HSE06+D3 run on trigonal Cd3SiS2F6 (P-3m1) finished: calculated band gap = 4.11 eV
HISS run on hexagonal ScTaNi4Ga2 intermetallic (P-6m2) finished: calculated band gap = 0.00 eV
DFT-PBEsol run on tetragonal strontium titanium oxide SrTiO3 (P4mm), on the lattice of BaTiO3 finished: mean distance to the nearest neighbour = 2.057 Å, mean distance from the Sr site to its 12 nearest neighbours = 2.827 Å
vdW-DF-cx run on beta-BaCu2S2, +0.75% uniaxial strain along [110] finished: lowest optical phonon at the zone centre (negative if imaginary) = 81.55 cm⁻¹
DFT-r2SCAN run on orthorhombic palladium boride Pd2B (Pnnm), +0.75% biaxial strain in the (001) plane finished: lattice constant a = 4.755 Å, lattice constant b = 5.171 Å, lattice constant c = 3.129 Å, density = 9.654 g/cm³, mean distance to the nearest neighbour = 2.110 Å, shortest distance from Pd to its first shell of neighbours = 2.110 Å; vs expt.: Pd2B (Pnnm): a = 4.692, b = 5.127, c = 3.11 Å (diffraction, on the paper's own axes); unstrained Pd2B (anti-CaCl2 type, Pnnm): density 9.93 g/cm³ (calculated from lattice constants, X-ray)
DFT-PBEsol run on orthorhombic Ti3Co5Al4 intermetallic (Pmm2), +1.5% biaxial strain in the (010) plane finished: volume = 12.9 Å³ per atom
DFT-r2SCAN run on tetragonal Cs2FeBrF6 (I4/mmm), +2.4% uniaxial strain along [110], other dimensions held finished: mean distance to the nearest neighbour = 2.195 Å, shortest distance from Cs to its first shell of neighbours = 3.266 Å, longest distance from Cs to its first shell of neighbours = 3.559 Å
PBEsol+SOC run on hexagonal FeGe (P6/mmm) finished: density of states within about 0.2 eV of the Fermi level = 0.834 states/eV per atom, largest spin moment on one atom = 1.466 μB, largest orbital moment on one atom, in size = 0.046 μB; vs expt.: ordered moment 1.67 μB (hexagonal, for Fe, 4.2 K)
HISS run on orthorhombic NiRuCu3 intermetallic (Imm2), +3.38% shear strain between [010] and [100] finished: density of states within about 0.2 eV of the Fermi level = 0.454 states/eV per atom, energy relative to the unstrained cell = 4.590 meV/atom, shear stress = 3.764 GPa
DFT-r2SCAN run on cubic Hf3Sn intermetallic (Pm-3m) finished: density of states within about 0.2 eV of the Fermi level = 0.753 states/eV per atom, mean Fermi velocity = 3.304 10⁵ m/s
PET-OMat-S (machine-learned potential) run on Sc2CrPd9 (P4/mmm) finished: bulk modulus = 136 GPa
vdW-DF-cx run on orthorhombic cadmium lead selenide Cd3Pb2Se5 (Imm2) (remark: doubtful: it relaxed to a cell whose proportions differ from the given one's by over 8%) finished: hole mass (harmonic mean over directions) = 0.982 m_e
HSE06+D3 run on C4H20Cl6Ir2O6 (P-1), +3% uniaxial strain along [100] finished: volume = 11.3 Å³ per atom
PET-OMat-S (machine-learned potential) run on monoclinic lanthanum aluminum lutetium oxide La2AlLuO6 (Pm), -1% uniaxial strain along [001] finished: volume = 16.7 Å³ per atom
DFT-HSE06 run on monoclinic lanthanum nickel gallium oxide La2NiGaO6 (C2/m), spins alternating (001) planes finished: magnetic moment = 0.00 μB per atom
DFT-PBEsol run on tetragonal HfZrSi2As2 (P4mm), on the lattice of HfZrGe2As2 finished: density of states within about 0.2 eV of the Fermi level = 0.363 states/eV per atom